{"formula": "(110)-oriented ZnAuPdMg surface", "sg": "F4̄3m", "case": "13.3 Å thick film", "xc": "DFT-LDA", "remark": "doubtful: it includes the strain energy of another functional's geometry", "surface energy [J m⁻²]": 1.26}
{"formula": "Al₂Ga₂P₃As", "sg": "Pm", "case": "V_P× center (site 3 of 3), 32-atom supercell, referenced to the pure elements", "xc": "TM", "remark": "doubtful: it includes the strain energy of another functional's geometry", "formation energy [eV]": 3.90}
{"formula": "MgCd3Se3Te", "sg": "P3m1", "case": "(11-20) surface, 4.4 Å film", "xc": "GGA-PBEsol", "ionization energy [eV]": 5.89}
{"formula": "chalcopyrite cadmium tin phosphide", "case": "Ag_Sn center, on 1 of 8 sublattice sites", "experiment": "undoped CdSnP2 (I-42d): band gap = 1.17 eV", "xc": "GGA-PBEsol", "calculated largest spacing between adjacent energy levels near the Fermi level [eV]": 0.209, "calculated occupied-unoccupied gap [eV]": 0.000}